{"formula": "AlAuHgO4", "sg": "R3m", "xc": "GGA-PBEsol", "density of states within about 0.2 eV of the Fermi level [states/eV per atom]": 0.310}
{"formula": "Ni4Pt4CoFe3", "sg": "Pmm2", "case": "+2% axial strain along [100] at fixed cross-section", "xc": "GGA-PBE", "density of states within about 0.4 eV of the Fermi level [states/eV per atom]": 0.951, "spin polarisation near the Fermi level [%]": -53.98, "largest spin moment on one atom [μB]": 3.106, "energy relative to the unstrained cell [meV/atom]": 4.389, "uniaxial stress, positive in tension [GPa]": 5.472}
{"formula": "Pt3SSe2Te3", "case": "sheet", "xc": "DFT-LDA", "remark": "doubtful", "density of states within about 0.2 eV of the Fermi level [states/eV per atom]": 0.260}
{"formula": "trigonal magnesium antimonide", "case": "+0.8% uniaxial deformation along [0001]", "xc": "GGA-PBEsol", "volume [Å³/atom]": 25.9, "experiment": "unstrained Mg3Sb2 (P-3m1): volume 26.18 Å³/atom (diffraction)"}
{"formula": "Zn2Cd2S3Se", "sg": "P3m1", "xc": "GGA-PBE", "hole mass (harmonic mean over directions) [m_e]": 0.319}
{"formula": "AgBSi", "sg": "P63/mmc", "xc": "GGA-PBEsol", "remark": "doubtful", "lattice constant c [Å]": 8.092}
{"formula": "CdY2Se4", "sg": "Fd-3m", "case": "external pressure of 1.5 GPa", "xc": "RPBE", "theoretical smallest direct gap [eV]": 0.611}
{"formula": "ordered W0.125Mo0.875N", "sg": "P3m1", "case": "-3% isotropic strain within the (0001) plane", "xc": "PET-OMAD-S (machine-learned potential)", "energy relative to the unstrained cell [meV/atom]": 31.91, "mean in-plane stress, positive in tension [GPa]": -18.29}
{"formula": "ordered Cd0.5Zn0.5S", "sg": "P3m1", "case": "using the CdZnSe2 cell parameters", "xc": "PET-OMAD-S (machine-learned potential)", "lowest optical phonon at the zone centre (negative if imaginary) [cm⁻¹]": 62.42}
{"formula": "SrHfS3", "sg": "P4mm", "xc": "GGA-PBEsol", "remark": "doubtful", "hole mass (harmonic mean over directions) [m_e]": 0.767}
{"formula": "wurtzite aluminum antimonide", "sg": "P6_3mc", "case": "-1% isotropic strain within the (11-20) plane", "xc": "HSE06@PBE", "theoretical band gap [eV]": 1.46, "experiment": "unstrained AlSb (phase not stated): band gap 1.6 eV (indirect, conduction minimum at X)"}
{"formula": "InGaP2", "sg": "P3m1", "xc": "MACE-MPA-0 (machine-learned potential)", "remark": "without LO-TO splitting", "highest zone-center phonon [cm-1]": 338, "experiment": "InGaP2 (alloy, F-43m): highest zone-centre phonon 372 cm⁻¹ (infrared transmission)"}
{"formula": "SnGe2O6", "sg": "C222", "case": "external pressure of 2.5 GPa", "xc": "GGA-PBE", "theoretical band gap [eV]": 2.55}
{"formula": "Cd4Mn2S3Se3", "sg": "P3m1", "xc": "GGA-PBEsol", "largest spin moment on one atom [μB]": 4.203}
{"formula": "SnGeSi2O8", "sg": "Immm", "case": "+1% uniaxial strain along [100]", "xc": "r²SCAN", "longest distance from Ge to its first shell of neighbours [Å]": 1.992, "mean transverse strain [%]": -0.310}
{"formula": "Sn2CdMgO4", "sg": "Pm", "xc": "GGA-PBEsol", "theoretical band gap [eV]": 0.78}
{"formula": "ZrSc2BaS4", "sg": "C2/m", "case": "-0.75% isotropic strain within the (001) plane", "xc": "GGA-PBE", "volume [Å³/atom]": 22.3}
{"formula": "AlRu2Nb", "sg": "P4/mmm", "case": "under +2.25% shear between [110] and [001]", "xc": "revPBE", "density of states within about 0.2 eV of the Fermi level [states/eV per atom]": 0.320, "mean Fermi velocity [10⁵ m/s]": 4.082, "energy relative to the unstrained cell [meV/atom]": 2.345, "shear stress [GPa]": 2.217}
{"formula": "zinc metatitanate", "sg": "Pna2_1", "case": "ε_biax = +3% in the (001) plane, all other strains zero", "xc": "rigid-ion Morse (force field)", "remark": "doubtful", "lowest optical phonon at the zone centre (negative if imaginary) [cm⁻¹]": 56.94}
{"formula": "ordered Sn0.5Si0.5O2", "sg": "Pmn2_1", "xc": "HSE06@PBE", "theoretical band gap [eV]": 3.52}
{"formula": "L12 Ni3Pt", "sg": "Pm-3m", "xc": "GGA-PBE", "bulk modulus [GPa]": 204}
{"formula": "Ge3C", "sg": "R3m", "xc": "r²SCAN", "density of states within about 0.2 eV of the Fermi level [states/eV per atom]": 0.120}
{"formula": "PbLi3", "sg": "Fm-3m", "xc": "revPBE+D3(BJ)", "bulk modulus [GPa]": 31}
{"formula": "InC", "sg": "P6_3mc", "xc": "GGA-PBEsol", "remark": "without LO-TO splitting", "highest zone-center phonon [cm-1]": 563}